DFT results

| Crystal | Space group | System | experiment | Functional | Mean atomic volume [Å3/atom] |
|---|---|---|---|---|---|
| strontium copper ruthenium fluoride Sr$_7$CuRu$_8$F$_{48}$ | #1 | - | - | r2SCAN | 13.3 |
| yttrium rhenium carbide Y$_2$ReC$_2$ | #62 | - | - | r2SCAN | 16.6 |
| rhombohedral Bi2Te3 | R-3m | no spin | Bi2Te3 (R-3m): volume 33.95 Å³/atom (diffraction) | r²SCAN+rVV10 | 35.1 |
| Na2MgHfO4 | P2/m | - | - | r2SCAN | 11.5 |